Simulation summary

At the DFT-PBEsol level, tetragonal AgAlAu5 (P4/mmm) (remark: doubtful) shows a density of states within about 0.2 eV of the Fermi energy of 0.328 states/eV per atom.
According to r2SCAN+SOC, tetragonal CuPtTi4 (P4/mmm) (in the Ti4PtAg lattice) has a density of states within about 0.2 eV of the Fermi energy of 0.665 states/eV per atom.
At the vdW-DF3-opt2 level, tetragonal AgCdPtZn (P4mm) (in the PtAuAgZn lattice) shows a density of states within about 0.2 eV of the Fermi energy of 0.306 states/eV per atom.
At the DFT (r2SCAN) level, orthorhombic Hf2PdSi2 (Immm) (under an applied pressure of 4.5 GPa) shows a density of states within about 0.2 eV of the Fermi energy of 0.479 states/eV per atom.
At the DFT (r2SCAN) level, orthorhombic AgAl2Cu3 (Cmmm) shows a density of states within about 0.2 eV of the Fermi energy of 0.236 states/eV per atom.
Measurements on unstrained FePt3 (Pm-3m) find an ordered moment of 3.3 μB (for Fe, neutron diffraction). At the MVS level, L12 FePt3 (Pm-3m) (+1.6% biaxial strain in the (001) plane) (remark: not the ground state) shows a density of states within about 0.2 eV of the Fermi energy of 0.611 states/eV per atom, a mean Fermi speed of 4.402 10⁵ m/s, a spin polarisation near the Fermi level of -53.86 % and a maximum local spin moment of 3.527 μ_B.
According to MS-B86bl, tetragonal CuInRu (P4/nmm) has a density of states within about 0.2 eV of the Fermi energy of 0.649 states/eV per atom.
According to hybrid DFT (HSE06), orthorhombic Ga5N2Sb3 (Imm2) has a density of states within about 0.2 eV of the Fermi energy of 0.183 states/eV per atom.
According to DFT (LDA), FeZn2Cu (P4/mmm) has a density of states within about 0.2 eV of the Fermi energy of 0.496 states/eV per atom, a mean Fermi speed of 4.723 10⁵ m/s, a spin polarisation near the Fermi level of -31.02 % and a maximum local spin moment of 2.154 μ_B.
According to WC, tetragonal FePt2Rh (I-4m2) (under an applied pressure of 4 GPa) has a density of states within about 0.2 eV of the Fermi energy of 1.258 states/eV per atom, a mean Fermi speed of 2.647 10⁵ m/s, a spin polarisation near the Fermi level of 4.65 % and a maximum local spin moment of 3.029 μ_B.
At the DFT-PBEsol level, rhombohedral CGe6Sn (R3m) shows a density of states within about 0.2 eV of the Fermi energy of 0.063 states/eV per atom.
Experimentally, unstrained Co4GaY (alloy, P6/mmm) has an ordered moment of 1 μB (for Co, 293 K, neutron powder diffraction). According to SCAN, cubic Co4GaY (F-43m) (-3% uniaxial deformation along [001], cell otherwise fixed) has a density of states within about 0.2 eV of the Fermi energy of 0.936 states/eV per atom, a spin polarisation near the Fermi level of -46.64 % and a maximum local spin moment of 1.647 μ_B.
At the r2SCAN+rVV10 level, orthorhombic Ni2W (Immm) (under biaxial strain of -1% in the (001) plane) shows a density of states within about 0.2 eV of the Fermi energy of 0.553 states/eV per atom, a mean Fermi speed of 4.406 10⁵ m/s, an energy difference ΔE with respect to the unstrained lattice of 4.019 meV/atom and a ⟨σ_∥⟩ (tension positive) of -5.455 GPa.
According to hybrid DFT (HSE06), PtAgCu3 (R3m) (on the lattice of NiAgCu3) has a density of states within about 0.2 eV of the Fermi energy of 0.260 states/eV per atom.
According to hybrid DFT (HSE06), monoclinic CoGeZr2 (P2_1/m) has a density of states within about 0.2 eV of the Fermi energy of 0.748 states/eV per atom.
At the BLYP level, cubic Cd5Y (F-43m) shows a density of states within about 0.2 eV of the Fermi energy of 0.535 states/eV per atom.
According to DFT-PBEsol, LaAu2Cd2 (I4/mmm) (on the lattice of LaAu2Ag2) has a density of states within about 0.2 eV of the Fermi energy of 0.444 states/eV per atom, a free-carrier plasma energy averaged over all directions of 5.872 eV, an intraband plasma frequency ω_p (E ∥ ab) of 6.203 eV, an intraband plasma energy for polarisation parallel to the c axis of 5.146 eV, an orientation-averaged ρλ product of 11.71 10⁻¹⁶ Ω m² and a ρ_0λ within the basal plane of 10.79 10⁻¹⁶ Ω m².
At the MS-B86bl level, trigonal C2Nb3Si2V (P3m1) shows a density of states within about 0.2 eV of the Fermi energy of 0.366 states/eV per atom.
According to DFT (LDA), trigonal MoO6RbTe (P312) (+1% uniaxial deformation along [0001], cell otherwise fixed) has a density of states within about 0.2 eV of the Fermi energy of 0.215 states/eV per atom.
At the hybrid DFT (HSE06) level, TaCuNi (P63/mmc) shows a density of states within about 0.2 eV of the Fermi energy of 0.530 states/eV per atom.
According to TM, orthorhombic AlAuTa2 (Cmm2) has a density of states within about 0.2 eV of the Fermi energy of 0.510 states/eV per atom and a mean Fermi speed of 3.976 10⁵ m/s.
At the DFT (LDA) level, rhombohedral Cu5Pt3 (R-3m) (remark: doubtful) shows a density of states within about 0.2 eV of the Fermi energy of 0.473 states/eV per atom.
At the DFT-PBEsol level, tetragonal CuW4 (I4/m) (remark: doubtful: the average over energy may be far from the value at the Fermi level itself, and can even change the other way) shows a density of states within about 0.2 eV of the Fermi energy of 0.717 states/eV per atom.
According to HSE12s, Ru5Al (P-62m) (on the lattice of Cu5Al) has a density of states within about 0.2 eV of the Fermi energy of 0.838 states/eV per atom.